First-principles data

According to PBE, a (0001) slab of Ga$_{2}$O$_{3}$ (about 9 Å thick) has a cell length a of 5.063 Å, a mean nearest-neighbour distance of 1.897 Å and a thickness excluding van der Waals radii of 6.949 Å. According to r2SCAN, O substituting for N (next to 4 Ta and 2 W) in TaWN2 (Pmm2) (25% O) has a cell length a of 2.936 Å, a unit cell dimension b of 2.881 Å, a unit cell dimension c of 5.080 Å, a ⟨d$_{NN}$⟩ (dopant site, 6-fold coordination) of 2.276 Å and a relative change in mean atomic volume of 2.098 %. According to r2SCAN, P substituting for N (site 3 of 4) in AlInN2 (Cm) (1 in 16) has a cell length a of 12.33 Å, a unit cell dimension b of 3.335 Å, a unit cell dimension c of 5.846 Å, a ⟨d$_{NN}$⟩ (dopant site, 4-fold coordination) of 2.317 Å and a relative change in mean atomic volume of 3.860 %. Measurements on Tl3AsSe3 (R3m) find a = 9.8, c = 7.08 Å. According to r2SCAN, Tl$_{3}$AsSe$_{3}$ (#160) has a cell length a of 10.06 Å and a unit cell dimension c of 7.215 Å. According to PBE+D3(BJ), W$_{3}$MoS$_{2}$Se$_{6}$ (#6) has a cell length a of 5.620 Å, a unit cell dimension b of 3.248 Å and a unit cell dimension c of 12.66 Å. According to PBE, ordered PdGe$_{0.5}$Si$_{0.5}$ (#31) has a cell length a of 3.457 Å, a unit cell dimension b of 5.819 Å, a unit cell dimension c of 6.287 Å, a calculated density of 8.232 g/cm^3, a mean nearest-neighbour distance of 2.497 Å and a mean nearest-neighbour (NN) distance of palladium for a coordination number of 6 of 2.568 Å. At the PBEsol level, YScAl4N6 (Cm) shows a cell length a of 5.708 Å, a unit cell dimension b of 9.966 Å and a unit cell dimension c of 5.044 Å. According to PBEsol, Ga2NP (P3m1) has a cell length a of 3.503 Å and a unit cell dimension c of 5.841 Å. At the PBE level, Te substituting for S in galena (PbS) (Fm-3m) (1 in 16) shows a cell length a of 6.052 Å, a ⟨d$_{NN}$⟩ (dopant site, 6-fold coordination) of 3.143 Å and a relative change in mean atomic volume of 1.947 %. In experiments on Cu2ZnSnS4 (I-4), a = 5.427, c = 10.84 Å (kesterite). At the r2SCAN level, Cu2ZnSnS4 (I-4) shows a cell length a of 5.413 Å and a unit cell dimension c of 10.82 Å. According to PBE, Co substituting for Cu in fluorite-type Al2Cu (Fm-3m) (25% Co) has a cell length a of 5.761 Å, a ⟨d$_{NN}$⟩ (dopant site, 8-fold coordination) of 2.429 Å and a relative change in mean atomic volume of -1.311 %. At the PBE level, ordered Ge$_{0.2}$Si$_{0.8}$ (#166) shows a cell length a of 3.905 Å and a unit cell dimension c of 47.79 Å. As measured, V2C (P-3m1) has a = 2.906, c = 4.597 Å (Mo2C type, pseudohexagonal) and a density of 5.75 g/cm³ (Mo2C type, x-ray). According to PBEsol, V2C (P-3m1) has a cell length a of 2.859 Å, a unit cell dimension c of 4.478 Å, a calculated density of 5.966 g/cm^3, a mean nearest-neighbour distance of 2.004 Å and a smallest interatomic separation of 2.004 Å. At the PBE level, YInSi$_{2}$O$_{7}$ (#5) shows a cell length a of 6.820 Å, a unit cell dimension b of 8.885 Å, a unit cell dimension c of 4.763 Å, a calculated density of 4.373 g/cm^3, a mean nearest-neighbour distance of 1.747 Å and a β (conventional cell) of 101.8 °. As measured, Zr2N2S (P63/mmc) has a = 3.602, c = 12.817 Å (powder, diffraction). According to LDA, Zr2N2S (P63/mmc) has a cell length a of 3.571 Å, a unit cell dimension c of 12.62 Å, a calculated density of 5.777 g/cm^3, a mean nearest-neighbour distance of 2.241 Å and a smallest interatomic separation of 2.108 Å. At the r2SCAN level, As incorporated on the P sublattice (As$_\text{P}$) (next to 4 Mo and 2 Ti) in TiMoP$_{2}$ (#44) (1 in 18) shows a cell length a of 3.209 Å, a unit cell dimension b of 3.312 Å, a unit cell dimension c of 11.17 Å, a ⟨d$_{NN}$⟩ (dopant site, 6-fold coordination) of 2.544 Å and a relative change in mean atomic volume of 0.650 %.